GGA-PBEsol predicts that the neutral Pt vacancy (site 3 of 5) in TiPt$_{12}$In$_{3}$ intermetallic (P4/mmm) (32-atom supercell, referenced to the pure elements) has a formation energy E$_{f}$ of 1.43 eV.

GGA-PBEsol gives ZrPtPd$_{4}$ intermetallic (F$\bar{4}$3m) a compression modulus of 205 GPa.

PBEsol+SOC gives Pu4SeS3 (Pm-3m) a DOS within ~0.4 eV of E$_{F}$ of 2.362 states/eV per atom, a largest single-site spin moment (m$_{max}$) of 4.750 μB, a largest orbital moment magnitude on any atom of 2.122 μB and a mixing enthalpy with respect to Fm$\bar{3}$m PuSe and Fm$\bar{3}$m PuS of 26.08 meV atom⁻¹.

Stillinger-Weber (force field) gives Zn$_{5}$STe$_{4}$ (Imm2) a min. optical phonon freq. at Γ (imag. as negative) of 53.19 cm⁻¹.

HISS predicts that SrPd$_{2}$P$_{4}$ (strontium palladium phosphide) (I4/mmm) has a DOS within ~0.2 eV of E$_{F}$ of 0.064 states/eV per atom.

PET-OMAD-S (machine-learned potential) gives neutral antisite Al on the P sublattice (site 2 of 4) in Ga$_{2}$AlNP$_{2}$ (Cm) (36-atom supercell, referenced to the pure elements) a formation energy E$_{f}$ of 1.90 eV.

r²SCAN predicts that P on the Se site (site 2 of 2) in Sn$_{4}$PtS$_{8}$Se$_{2}$ (Cm) (1-in-4 replacement) has a net magnetic moment of the simulation cell (spin only) of 1 μB and a largest single-site spin moment (m$_{max}$) of 0.273 μB.

GGA-PBEsol gives MgLa$_{5}$Sc$_{2}$ intermetallic (I4mm) a cell length a of 6.965 Å and a lattice parameter c of 9.887 Å.

HISS predicts that ScCoFeGe$_{2}$ (scandium cobalt iron germanide) (I$\bar{4}$m2) has a DOS within ~0.4 eV of E$_{F}$ of 0.284 states/eV per atom.

PET-OMat-S (machine-learned potential) predicts that monoclinic aluminum niobate has a mean atomic volume of 12.2 Å³ per atom.

GGA-PBEsol predicts that the (001) surface plane of Ba$_{8}$Ca intermetallic (I4/mmm) (thickness t = 9.4 Å) has a work function φ of 2.39 eV.

vdW-DF2 predicts that a (100)-oriented film of Rh$_{2}$InSn intermetallic (~9 Å slab cut parallel to {110} of the cubic parent structure, with Ga occupying the outermost In sites) has a DOS within ~0.2 eV of E$_{F}$ of 0.586 states/eV per atom.

SOGGA gives Fe on the vanadium site in TiVO$_{4}$ (titanium vanadium oxide) (Pmc2$_{1}$) (1-in-4 replacement) (remark: doubtful: the moment doesn't fit the electron count, so bands are partly filled on this k-mesh) a theoretical largest E$_{g}$ near the Fermi energy of 0.826 eV and a theoretical electronic gap between occupied and empty levels of 0.000 eV.

GGA-PBEsol predicts that neutral antisite Si on the Al sublattice in GdAl$_{2}$Si$_{2}$ (gadolinium aluminum silicide) (P$\bar{3}$m1) (30 atoms per supercell) has a DOS within ~0.4 eV of E$_{F}$ of 0.698 states/eV per atom, a near-E$_{F}$ spin polarization of -53.58 %, a net magnetic moment of the simulation cell (spin only) of 41.95 μB and a largest single-site spin moment (m$_{max}$) of 6.967 μB.

HSE gives the neutral I vacancy in a sheet of YInI$_{6}$ (yttrium indium iodide) (32 atoms per supercell) a theoretical largest E$_{g}$ near the Fermi energy of 1.637 eV, a theoretical electronic gap between occupied and empty levels of 0.851 eV, a net magnetic moment of the simulation cell (spin only) of 1 μB and a largest single-site spin moment (m$_{max}$) of 0.330 μB.

vdW-DF-C09 gives the (10$\bar{1}$1) surface plane of AuAg$_{4}$ intermetallic (R$\bar{3}$m) (thickness t = 9.9 Å) a DOS within ~0.2 eV of E$_{F}$ of 0.254 states/eV per atom.

MS0 predicts that VTaO$_{4}$ (vanadium tantalum oxide) (C2/m) has a largest single-site spin moment (m$_{max}$) of 1.827 μB.

PET-OMat-S (machine-learned potential) gives neutral antisite Co on the Mo sublattice in MoCo$_{3}$ intermetallic (I4/mmm) (supercell of 32 atoms, under molybdenum-rich conditions) a formation energy E$_{f}$ of 0.56 eV.

MS0 gives V$_{10}$Ge$_{7}$ (vanadium germanide) (P$\bar{3}$1m) a DOS within ~0.4 eV of E$_{F}$ of 0.686 states/eV per atom.

r2SCAN+D3(BJ) gives As on the Cu site in L12 PdCu$_{3}$ (16.7% As-doped) a DOS within ~0.4 eV of E$_{F}$ of 0.346 states/eV per atom.

r²SCAN gives Zr$_{2}$Ir$_{6}$B (zirconium iridium boride) (Fm$\bar{3}$m) a mean atomic volume of 14.6 Å³ per atom.

r²SCAN gives Pd substituting for Nb in NbS (P3m1) (1 in 18) an energy of substitution of 0.94 eV.

r2SCAN+D3(BJ) predicts that the neutral In vacancy (site 3 of 4) in In$_{7}$NP$_{6}$ (Imm2) (28-atom supercell, referenced to the pure elements) has a formation energy E$_{f}$ of 4.87 eV.

GGA-PBEsol gives Ti2MoPd (Fm-3m) a DOS within ~0.4 eV of E$_{F}$ of 0.580 states/eV per atom.

HSEsol gives the (010) surface of Mg6SSe5 (C2/m) (11.5 Å film) a theoretical band-gap energy of 2.10 eV.

WC gives the (110) surface plane of LiTlSe$_{2}$ (lithium thallium selenide) (I$\bar{4}$2d) (thickness t = 10.5 Å) (remark: doubtful: it includes the strain energy of another functional's geometry) a γ$_{surf}$ of 0.34 J/m2.

PET-OMat-S (machine-learned potential) gives Pd$_{2}$NiSn$_{4}$ intermetallic (R$\bar{3}$m) a mean atomic volume of 20.9 Å³ per atom.

GGA-PBEsol predicts that a neutral Sc-on-Sr antisite in SrSc2In3 (P4/mmm) (24-atom cell, from the pure elements) has a formation energy E$_{f}$ of 0.38 eV.

LDA predicts that the (11-20) surface of ScTlGeCl6 (P312) (10.0 Å film) has an electron affinity (EA) of 3.72 eV.

MACE-MPA-0 (machine-learned potential) gives Ge on the C site (site 2 of 8) in WSi$_{7}$C$_{8}$ (Pm) (1-in-16 replacement) an energy of substitution of 3.75 eV.

LDA gives ScAgO$_{2}$ (scandium silver oxide) (P6$_{3}$/mmc) a theoretical band-gap energy of 2.14 eV. Experimentally, ScAgO2 (R-3m) has an optical gap of 3.8 eV (powder, diffuse reflectance).

PET-OMAD-S (machine-learned potential) predicts that the (11$\bar{2}$0) surface plane of Al$_{2}$PAs (P$\bar{6}$m2) (thickness t = 7.3 Å) has a γ$_{surf}$ of 0.59 J/m2.